Compound & Symmetry & Case & Functional & Remark & Result & measured \\
\hline
NbWRu2Ni4Si10 & C2 & - & MACE-MPA-0 (machine-learned potential) & - & average volume per atom 14.5 Å3/atom & - \\
LiTiCoSn & #216 & - & HSE06 hybrid DFT & - & average volume per atom 13.7 Å3/atom & - \\
Ni$_{9}$AuSn$_{2}$ & #123 & - & MACE-MPA-0 (machine-learned potential) & - & elastic stiffness coefficient c$_{44}$ 100.3 GPa; Poisson's ratio from the Hill-averaged bulk and shear moduli 0.304; polycrystalline longitudinal elastic wave velocity v$_{l}$ 5.103 km/s; polycrystalline transverse sound velocity 2.709 km/s; Debye characteristic temperature from elastic data 384.9 K & - \\
Cu$_{3}$AuS$_{2}$ & #155 & +4.5% strain along [0001], no Poisson relaxation & evGW0@PBEsol & doubtful: the step to a band edge, which was taken from another method's bands, may not hold here & calculated band gap 1.75 eV & - \\
Sc$_{3}$SbTe$_{2}$ & #12 & C2/m ordering & vdW-DF2 & - & average DOS within approximately ±0.4 eV of the Fermi level 0.729 states/eV per atom & - \\
Co$_{3}$PtPdNi$_{7}$ & #69 & - & PET-OMat-S (machine-learned potential) & - & lowest optical-branch frequency at the BZ center (negative for an imaginary mode) 78.67 cm-1 & - \\
SrPdPb3 & I4mm & - & AM05 & - & average volume per atom 29.1 Å3/atom & - \\
α-MnMoO4-type CrVO$_{4}$ & #12 & under 4.5 GPa & r2SCAN meta-GGA & - & calculated band gap 1.51 eV & CrVO4 (phase II) at ambient pressure: band gap 2.6 eV \\
MnSbS$_{2}$Br & #12 & -1% (001) biaxial strain & MACE-MPA-0 (machine-learned potential) & - & average volume per atom 24.0 Å3/atom & unstrained MnSbS2Br (C2/m): volume 23.38 Å³/atom (diffraction) \\
MAX-phase Zr$_{2}$InN & - & +1.6% (0001) biaxial strain & HSE06 hybrid DFT & - & average DOS within approximately ±0.2 eV of the Fermi level 0.353 states/eV per atom; mean biaxial stress (tension positive) 4.233 GPa & - \\
Cd$_{4}$S$_{3}$Se & #6 & [100]–[001] shear strain: +1.5% & HSE06 hybrid DFT & - & calculated smallest direct gap 1.915 eV; directional harmonic mean hole mass ⟨1/m$_{h}$*⟩⁻¹ 0.422 m_0; total energy per atom referenced to zero strain 0.288 meV/atom; σ$_{shear}$ 0.234 GPa & - \\
Ag$_{3}$Sb$_{2}$ & #72 & - & MACE-MPA-0 (machine-learned potential) & - & average volume per atom 23.7 Å3/atom & - \\
RbLiIrF6 & P312 & - & r2SCAN meta-GGA & - & maximum spin magnetic moment on a single atom 0.582 μ_B & - \\
Zr$_{4}$Te$_{3}$Se$_{5}$ & #6 & - & r2SCAN meta-GGA & - & ρ$_{calc}$ 5.526 g/cm3; average nearest-neighbour interatomic distance 2.714 angstrom; lattice parameter along the a axis 6.500 angstrom; b-axis lattice constant 3.901 angstrom; c lattice constant 13.54 angstrom; β angle of the conventional unit cell 91.69 degrees & - \\
Ta$_{3}$W$_{2}$Mo & #65 & -0.5% (100) biaxial strain & r2SCAN meta-GGA & doubtful & total energy per atom referenced to zero strain 0.656 meV/atom & - \\
FePdNi & #12 & - & AM05 & - & average DOS within approximately ±0.2 eV of the Fermi level 0.770 states/eV per atom; spin polarisation of the electronic states near the Fermi level -61.99 %; maximum spin magnetic moment on a single atom 2.889 μ_B & - \\